DFT results

With optB86b-vdW, we obtain for rhombohedral LiSn₂As₂ [R3̄m, #166] a cell parameter a of 4.013 Å and a lattice constant c of 25.257 Å.
In experiments on AlAs (F-43m), the electronic permittivity is 8.16 (zincblende). With r2SCAN with independent particles and HSE06's gap, we obtain for B3 AlAs (r2SCAN-optimized structure) an electronic dielectric constant of 8.08.
Experimentally, NdScO3 (Pnma) has an optical gap of 5.52 eV (extrapolated as a direct edge, at an unstated temperature, by spectroscopic ellipsometry, on a film). With HSE06+D3, we obtain for NdScO3 [Pnma] (remark: 4f levels left out) a calculated band gap E_g of 6.23 eV.
Measurements on SrMoO4 (I41/a) find a refractive index of 1.91 (at 589 nm). With HSE06+D3, we obtain for tetragonal SrMoO₄ (remark: of the electrons alone, at long wavelengths) an optical refractive index of 1.83 and an optical birefringence of 0.000563.
When NaMgF3 (Pnma) is measured, the shear modulus is 46.7 GPa (single crystal, Brillouin spectroscopy). With DFT-PBE, we obtain for NaMgF3 [Pnma] a shear modulus (isotropic average) of 40.9 GPa, a Young's modulus (isotropic average) of 102 GPa, an aggregate Poisson's ratio of 0.248, a stiffness matrix element C11 of 127 GPa, a stiffness matrix element C12 of 39.3 GPa and a stiffness matrix element C13 of 44.9 GPa.
Calculations on orthorhombic SiS₂ with r2SCANh yield a calculated band gap E_g of 3.99 eV.
In experiments on KBr (Fm-3m), the band gap is 7.4 eV. With LC-ωPBE, we obtain for B1 KBr (structure relaxed with r2SCAN+rVV10) a calculated direct band gap of 10.81 eV.
In experiments on Cs2ZnGe3Se8 (P212121), the volume is 30.14 Å³/atom (293 K, diffraction). Calculations on orthorhombic Cs₂ZnGe₃Se₈ [P2₁2₁2₁, #19] with r2SCAN+rVV10 yield a volume of 29.9 Å³ per atom.
Experiment gives TbN (Fm-3m) a = 4.92 Å. Calculations on TbN [Fm-3m] with RPBE yield a cell parameter a of 4.983 Å.
In experiments on Mg2Si (Fm-3m), the bulk modulus is 55 GPa. With RPA, we obtain for antifluorite Mg₂Si (r2SCAN-optimized structure) a bulk modulus B of 57 GPa.
Experiment gives YbIn3 (Pm-3m) a = 4.616 Å (diffraction). With r2SCAN+rVV10, we obtain for AuCu3-type YbIn₃ a cell parameter a of 4.571 Å.
With optB86b-vdW, we obtain for β-NaFeO2-type LiGaS₂ a formation energy per atom of -1.08 eV/atom.
Experimentally, BaMn2P2 (I4/mmm) has a volume of 21.29 Å³/atom (diffraction). Calculations on BaMn2P2 [I4/mmm] with PBE+U yield a volume of 23.0 Å³ per atom.
Calculations on Gd-211 (BaGd₂CuO₅) with HSEsol yield a calculated band gap E_g of 3.56 eV.
In the lab, Cu2MnAl (Fm-3m) shows a saturation moment per atom of 0.95 μB (moment per Mn). With LAK, we obtain for Cu2MnAl Heusler alloy [Fm-3m] a total magnetic moment per atom of 0.97 μB/atom.
Calculations on CaZn2P2 [P-3m1] with r2SCAN+D3 yield a formation energy per atom of -0.86 eV/atom.
With DFT (r2SCAN), we obtain for Sm-211 (BaSm₂CuO₅) (remark: 4f moments left out) a μ_spin(Cu) of 0.62 μB.
Calculations on tetragonal NaBH₄ [P4₂/nmc, #137] with hybrid DFT (HSE06) yield a calculated band gap E_g of 7.62 eV.
When TiN (Fm-3m) is measured, the bulk modulus is 318 GPa (rock-salt). Calculations on rock-salt TiN [Fm3̄m, #225] with B3LYP yield a bulk modulus B of 292 GPa.
Calculations on spherocobaltite (CoCO₃) with MS2 yield a stiffness matrix element C33 of 159 GPa, a stiffness matrix element C44 of 52.6 GPa and a stiffness matrix element C66 of 74.4 GPa.
As measured, ZnTe (F-43m) has a highest zone-centre phonon of 177 cm⁻¹ (zinc blende, single crystal, 300 K, off-resonance Raman). Calculations on cubic ZnTe [F4̄3m, #216] with revPBE+D3 (remark: without LO-TO splitting) yield a top zone-centre optical mode of 187 cm^-1.
When LiN3 (C2/m) is measured, the bulk modulus is 19.1 GPa (equation of state). Calculations on monoclinic LiN₃ [C2/m, #12] with revPBE, Reuss's bound, as under hydrostatic pressure yield a bulk modulus B of 26 GPa.
As measured, Cs2AgVS4 (Fddd) has a volume of 30.87 Å³/atom (diffraction). With DFT (r2SCAN), we obtain for orthorhombic Cs₂AgVS₄ [Fddd, #70] a volume of 31.8 Å³ per atom.
Calculations on hexagonal NbB₂ with DFT (r2SCAN) yield a volume of 9.2 Å³ per atom.
Experiment gives Tl2Te3 (C2/c) a band gap of 0.7 eV (single crystal, conductivity and Hall effect). With B3LYP, we obtain for monoclinic Tl₂Te₃ [Cc, #9] (structure relaxed with r2SCAN+rVV10) a calculated direct band gap of 1.59 eV.
Calculations on Ba3NiTa2O9 [P-3m1] with DFT-PBEsol yield a formation energy per atom of -2.81 eV/atom.
As measured, WCl6 (R-3) has a formation enthalpy of -602.5 kJ/mol (298 K). With r2SCAN+rVV10, we obtain for rhombohedral WCl₆ [R3̄, #148] a formation energy per atom of -1.12 eV/atom.
Calculations on monoclinic V₆O₁₃ [C2/m, #12] with r2SCAN+D4 yield a total magnetic moment per atom of 0.21 μB/atom.
When FeCO3 (R-3c) is measured, the bulk modulus is 123.7 GPa (siderite, isotropic polycrystal average). With HSEsol, Reuss's bound, as under hydrostatic pressure, we obtain for siderite (FeCO3) [R-3c] a bulk modulus B of 125 GPa.
With G0W0 from r2SCAN, we obtain for AgPd(IO3)3 [P-1] (on the r2SCAN structure) a calculated direct band gap of 3.54 eV.
Calculations on spinel MnCr₂S₄ with B3LYP yield a calculated band gap E_g of 2.55 eV.
Measurements on Ba2GdInSe5 (Cmc21) find a band gap of 2.24 eV (diffuse reflectance). Calculations on orthorhombic Ba₂GdInSe₅ [Cmc2₁, #36] (structure relaxed with r2SCAN+rVV10) with r2SCAN+rVV10 with independent particles and HSE06's gap, where absorption reaches 1 per μm yield a calculated optical gap E_opt of 2.14 eV.